Calculated properties

GeHf5N8 (space group Pm, No. 6); SevenNet-0 (machine-learned potential); lowest Γ-point phonon frequency excluding acoustic modes (imaginary reported as negative) 70.53 1/cm
In2ScAlN4 (space group I-4); r2SCAN; D_calc 5.352 g cm⁻³; mean nearest-neighbour distance 1.995 Å; lattice constant a 4.802 Å; c-axis lattice parameter 9.621 Å; average Sc-site bond length (4 nearest neighbors) 2.097 Å
ordered Sn0.375Si0.625 (space group P-43m, No. 215); GW (G0W0@PBEsol); calculated direct band gap 0.901 eV
CdPbI4 (space group R-3m, No. 166); LDA; cell volume per atom 36.5 Å³ per atom
Sn3ZnO4 (space group I4mm, No. 107), +1% [001] uniaxial strain; PBE+D3(BJ); harmonic mean of the directional hole effective masses 1.162 mₑ; elastic strain energy 0.042 meV/atom; applied uniaxial stress (σ > 0 for tension) 0.330 GPa
Co3Ru (space group C2/m, No. 12); LDA; net magnetization 0.72 Bohr magnetons per atom
YH2F (space group P4/mmm, No. 123); PBE; cell volume per atom 19.8 Å³ per atom
B4N3Sb (space group P-6m2, No. 187); rev-vdW-DF2; E_form 1.17 eV per atom
SnGe3SSe3 (space group Pm), at 2 GPa; rev-vdW-DF2; electron effective mass 0.19 mₑ
AlGa3N3P (space group P3m1, No. 156), under biaxial strain of +1.5% in the (0001) plane; r2SCAN+D3(BJ); near-Fermi-level density of states (DOS, window half-width ≈ 0.2 eV) 0.052 states/eV per atom
Na3As-type Li3P, under biaxial strain of +1% in the (11-20) plane; r2SCAN; cell volume per atom 15.1 Å³ per atom [lab value: unstrained Li3P (P63/mmc): volume 14.63 Å³/atom (167 K, diffraction)]
hexagonal Gd2O3; CHGNet 0.3.0 (machine-learned potential); cell volume per atom 14.5 Å³ per atom [lab value: Gd2O3 (Ia-3): volume 15.70 Å³/atom (diffraction)]
Ge3C (space group P-4m2, No. 115); GFN1-xTB (tight binding); incompressibility 96 GPa
defect chalcopyrite CdIn2Te4 (space group I-4); vdW-DF-cx; incompressibility 27 GPa
ZrSiN2O (space group Cc); SevenNet-0+D3(BJ) (machine-learned potential); cell volume per atom 15.7 Å³ per atom
Al2SbAs (space group P-4m2); LDA (remark: without LO-TO splitting); highest phonon wavenumber at q = 0 (without LO–TO splitting) 364 1/cm
ordered Hf0.25Zr0.75O2 (space group Amm2, No. 38), +1.5% [010] uniaxial strain; HSE06@PBE; calculated direct band gap 6.157 eV
AlScYN3 (space group Pm, No. 6); MACE-MPA-0 (machine-learned potential) (remark: without LO-TO splitting); highest phonon wavenumber at q = 0 (without LO–TO splitting) 635 1/cm
ordered Sn0.2Si0.8 (space group Cm, No. 8), under biaxial strain of -2.4% in the (001) plane; PBEsol; longest Sn bond length in the first coordination shell 2.584 Å; ε⊥ (normal to the (001) plane) 1.251 %
ordered GaP0.6As0.4 (space group I-4m2, No. 119), in the In5P3As2 lattice; B3LYP; calculated direct band gap 0.346 eV [lab value: GaP0.6As0.4 (alloy, F-43m): smallest direct gap 2.16 eV (polycrystal, 1e+17 carriers per cm³, 300 K, electroreflectance)]
AlIn2P2As (space group P3m1, No. 156); GW (G0W0@PBE); calculated band gap 1.37 eV
breithauptite (NiSb), -1% [0001] uniaxial strain; PBEsol; cell volume per atom 16.8 Å³ per atom [lab value: unstrained NiSb (P63/mmc): volume 17.28 Å³/atom (diffraction)]
B2 FeCo; r2SCAN; cell volume per atom 11.5 Å³ per atom [lab value: volume 11.66 Å³/atom (diffraction)]
AlBNP (space group P3m1), -2% biaxial strain in the (0001) plane; LDA; cell volume per atom 10.8 Å³ per atom
CdZnC4N4S4 (space group I-4), -1.2% uniaxial strain along [001]; PET-OMAD-S (machine-learned potential); cell volume per atom 20.1 Å³ per atom
YAs (space group Fm-3m, No. 225), in the YSb lattice; PBE+SOC; near-Fermi-level density of states (DOS, window half-width ≈ 0.2 eV) 0.087 states/eV per atom
HgCdSTe (space group P3m1, No. 156); PBE+D3(BJ) (remark: without LO-TO splitting); highest phonon wavenumber at q = 0 (without LO–TO splitting) 254 1/cm
Al (space group Fm-3m); PBE; cell volume per atom 16.5 Å³ per atom [lab value: volume 16.41 Å³/atom (diffraction)]
SnCSi2O8 (space group C2, No. 5), +3% (010) biaxial strain, out-of-plane dimension fixed; PBE+D3(BJ); electron effective mass 0.73 mₑ
FeBr2, 2D sheet; PBE; net magnetization 1.33 Bohr magnetons per atom
ordered Si0.75Ge0.25O2 (space group Pmmm, No. 47); GLLB-SC; calculated direct band gap 6.603 eV
wurtzite SiC, B4-type starting model; LDA; energy per atom referenced to the R3m structure 2.53 meV/atom